We ran DFT-PBEsol on hexagonal InGaO3 (space group P63/mmc) (uniaxially strained by -1.6% along [0001]) and found that its volume per atom is 11.5 Å³/atom. When unstrained InGaO3 (P63/mmc) is measured, the volume is 11.42 Å³/atom (diffraction). When hexagonal InN (at 5 GPa) is calculated with PBEsol+D3(BJ), the volume per atom is 15.0 Å³/atom. Experimentally, InN (P63mc) at ambient pressure has a volume of 15.39 Å³/atom (diffraction). When rock-salt BaS (space group Fm-3m) ((001) plane strained biaxially by +2.4%) is calculated with DFT-PBE, the volume per atom is 34.5 Å³/atom. As measured, unstrained BaS (Fm-3m) has a volume of 32.58 Å³/atom (diffraction). When Al2NP (space group R3m) is calculated with DFT-PBE, the volume per atom is 15.4 Å³/atom. We ran DFT-PBEsol on CsYTe2 (space group R-3m) and found that its volume per atom is 37.7 Å³/atom. We ran DFT-r2SCAN on TiTaVC2 (space group R3m) and found that its volume per atom is 11.6 Å³/atom. We ran DFT-PBE on AgCuIn (space group F-43m) and found that its volume per atom is 19.8 Å³/atom. We ran DFT-PBEsol on CdPbO3 (space group R-3c) and found that its volume per atom is 14.3 Å³/atom. We ran SevenNet-0 (machine-learned potential) on tetragonal LaC2 (space group I4/mmm) (+2% biaxial strain in the (001) plane) and found that its volume per atom is 17.8 Å³/atom. Experimentally, unstrained LaC2 (I4/mmm) has a volume of 16.95 Å³/atom (diffraction). We ran PET-MAD-S 1.6 (machine-learned potential) on RbYS2 (space group R-3m) and found that its volume per atom is 27.4 Å³/atom. As measured, RbYS2 (R-3m) has a volume of 26.95 Å³/atom (302 K, diffraction). When 4H-Au (space group P63/mmc) is calculated with DFT (LDA), the volume per atom is 16.7 Å³/atom. Experiment gives Au (Fm-3m) a volume of 16.88 Å³/atom (293 K, diffraction). When HfMoC2 (space group P-4m2) is calculated with PET-MAD-S 1.6 (machine-learned potential), the volume per atom is 14.2 Å³/atom. When HfZrCN (space group P3m1) is calculated with SevenNet-l3i5 (machine-learned potential), the volume per atom is 12.6 Å³/atom. When ScMg4 (space group I4/m) is calculated with vdW-DF-C09, the volume per atom is 22.6 Å³/atom. We ran PET-OMAD-S (machine-learned potential) on SrAl4 (space group Fmmm) and found that its volume per atom is 21.7 Å³/atom. When delta-TiCu is calculated with DFT-r2SCAN, the volume per atom is 14.0 Å³/atom. Measurements on it find a volume of 14.08 Å³/atom (diffraction). When Ru5Ir (space group R32) is calculated with SevenNet-l3i5 (machine-learned potential), the volume per atom is 14.0 Å³/atom. When hexagonal diamond Sn (space group P63/mmc) is calculated with GFN1-xTB (tight binding), the volume per atom is 34.5 Å³/atom. Experimentally, Sn (I41/amd) has a volume of 27.06 Å³/atom (298 K, diffraction). We ran DFT-PBEsol on cubic BAs and found that its volume per atom is 13.6 Å³/atom. In the lab, it shows a volume of 13.63 Å³/atom (diffraction). We ran EAM (force field) on L12 AuCu3 and found that its volume per atom is 13.2 Å³/atom. In the lab, it shows a volume of 13.08 Å³/atom (diffraction). We ran PET-OMat-S (machine-learned potential) on Ga3BP4 (space group P-43m) and found that its volume per atom is 18.2 Å³/atom. When LiScS2 (space group R-3m) (at 4 GPa) is calculated with PET-OMat-S (machine-learned potential), the volume per atom is 16.9 Å³/atom. When rock-salt CaO ((001) plane strained biaxially by +1.2%) is calculated with DFT-PBE, the volume per atom is 14.4 Å³/atom. In experiments on unstrained CaO (Fm-3m), the volume is 13.97 Å³/atom (293 K, diffraction). We ran r²SCAN+D3(BJ) on Nowotny–Juza LiZnP (uniaxially strained by -1.5% along [001]) and found that its volume per atom is 14.9 Å³/atom. Experiment gives unstrained LiZnP (F-43m) a volume of 16.08 Å³/atom (diffraction). We ran SevenNet-l3i5 (machine-learned potential) on YScAlN3 (space group P3m1) and found that its volume per atom is 11.6 Å³/atom. When TlGaSe2 (space group I4/mcm) is calculated with vdW-DF2, the volume per atom is 30.4 Å³/atom. Experiment gives it a volume of 26.01 Å³/atom (diffraction). We ran PET-OMAD-S (machine-learned potential) on zinc-blende BeS and found that its volume per atom is 14.2 Å³/atom. We ran DFT-PBEsol on LiPF6 (space group R-3) (remark: doubtful) and found that its volume per atom is 11.1 Å³/atom. When OsAl2 (space group I4/mmm) (-0.5% biaxial strain in the (110) plane) is calculated with SevenNet-l3i5 (machine-learned potential), the volume per atom is 14.0 Å³/atom. We ran optB88-vdW on rorisite (CaFCl) (space group P4/nmm) and found that its volume per atom is 17.1 Å³/atom. As measured, it has a volume of 17.23 Å³/atom (diffraction). We ran DFT-PBEsol on CuAu-ordered GaAlAs2 (space group P-4m2) (-1.2% biaxial strain in the (110) plane) and found that its volume per atom is 22.7 Å³/atom. We ran DFT-PBEsol on CdMgS2 (space group P3m1) and found that its volume per atom is 23.5 Å³/atom.